Compound	Space group	Case	measured	Method	Remark	Result
ThSe3	P21/m	-	-	vdW-DF-cx	-	volume 28.4 Å³ per atom
perovskite HfCaS3	-	-	-	r2SCAN+rVV10	-	magnetic moment 0.00 μB per atom
Li6SnGe2O9	C2	-	-	DFT-r2SCAN	-	formation energy -2.10 eV per atom
Ge on −1% strained SiGe	-	-	-	DFT-PBEsol	-	size of the barrier's strain 3.10 %
CsPd3Te2	P-3m1	-	-	r2SCAN+rVV10	-	density 7.66 g/cm³; cohesive energy 3.70 eV/atom; states at Fermi level 0.465 per eV per atom
GaSb containing 10^18 Zn atoms/cm³, grown at 400 °C and anion richness 0.5 (0 = anion-poor, 1 = anion-rich)	-	-	-	VASP (PBEsol with hybrid band edges)	-	log10 of the holes per cm³ 18.01; log10 of the compensating charge per cm³ 12.5; log10 of the solubility per cm³ 19.96; supersaturation -0.591 eV
PbAs2O6	P-31m	-	-	HSE06+D3	-	volume 12.4 Å³ per atom
AgSb2Te4	R3m	-	-	r2SCAN+rVV10	-	volume 29.4 Å³ per atom
Ga2Ir2Ba	I4/mmm	(001) surface plane	-	DFT-PBE	-	work function 1.93 eV
Ga3Pd2Gd	P6/mmm	-	-	DFT-r2SCAN	the magnetic order is undecided	largest atomic moment 7.09 μB; magnetisation 0.00 T; size of the spin polarisation at Fermi level 0.0 %; lead of parallel spins over the best other order -3 meV per magnetic atom
IrYSb	Pnma	-	-	DFT-r2SCAN	-	magnetic moment 0.00 μB per atom
Ni4GeP	P21/m	-	-	DFT-r2SCAN	-	magnetic moment 0.00 μB per atom
orthorhombic IrV	-	-	-	r2SCAN+rVV10	-	density 15.00 g/cm³; energy above competing phases -44 meV/atom; cohesive energy 6.86 eV/atom; states at Fermi level 0.45 per eV per atom
CCH|Si3|H at +1.5% strain with 11×10¹² electrons per cm²	-	-	-	Quantum ESPRESSO (PBE, charged gate)	-	Stark shift of the gap 14 meV
Ni2SrRaSi2	C2221	-	-	DFT-r2SCAN	-	volume 23.8 Å³ per atom
Mo2MgO7	P21	-	Mo2MgO7 (P21/c): volume = 15.68 Å³/atom (diffraction)	DFT-r2SCAN	-	volume 17.2 Å³ per atom
Mo2ReSi6	Immm	-	-	DFT-r2SCAN	-	density 7.63 g/cm³; cohesive energy 5.60 eV/atom; states at Fermi level 0.25 per eV per atom
GaNi2Sc	Fm-3m	(110) surface plane, no spin	-	DFT-r2SCAN	-	work function 3.91 eV
Al2Ca3Si6	P-3m1	(01-11) surface plane	-	DFT-r2SCAN	-	work function 3.89 eV
tetragonal MoB	-	interstitial H atom	-	DFT-r2SCAN	-	binding energy of one added H atom -1.25 eV; volume that one added H atom takes up 3.2 Å³; change of the cell's net moment with one H atom added 0.00 μB
Ga3NiBa	I4mm	-	-	DFT-r2SCAN	-	magnetic moment 0.00 μB per atom
TiMoRu2P2	P21/m	-	-	DFT-PBEsol	-	magnetic moment 0.00 μB per atom
ThNBr	P4/nmm	-	-	DD-r2SCANH with spin-orbit coupling	-	calculated band gap 4.14 eV
−1%-strained Si(111) with a mixed 2:1 H/Br termination	-	-	-	our DFT code (r2SCAN)	-	electron affinity 4.52 eV